Simulation summary

crystal; symmetry; measured; theory; remark; result
orthorhombic PbCl2; -; band gap 4.86 eV (probably a direct gap, at an unstated temperature, from optical spectra, on microcrystals embedded in NaCl); HSE06; -; calculated minimum direct band gap 4.97 eV
K3Ag3Sb2; No. 166; -; HSE06; -; calculated minimum direct band gap 1.66 eV
Li4Ca3V2N6; C2/m; -; HSE06; -; calculated minimum direct band gap 1.33 eV
CsLuHf2O6; No. 71; -; HSE06; -; calculated minimum direct band gap 6.16 eV
NaCl3; Pa-3; -; HSE06; -; calculated minimum direct band gap 4.09 eV
Nd2ZnO4; No. 25; -; HSE06; 4f levels left out; calculated minimum direct band gap 3.38 eV
NaYPb; No. 216; -; HSE06; -; calculated minimum direct band gap 1.09 eV
RaCaI4; P2/c; -; HSEsol; -; "calculated minimum direct band gap 4.63 eV; density 4.83 g cm⁻³; E_hull (compound itself excluded from the hull) 34 meV/atom"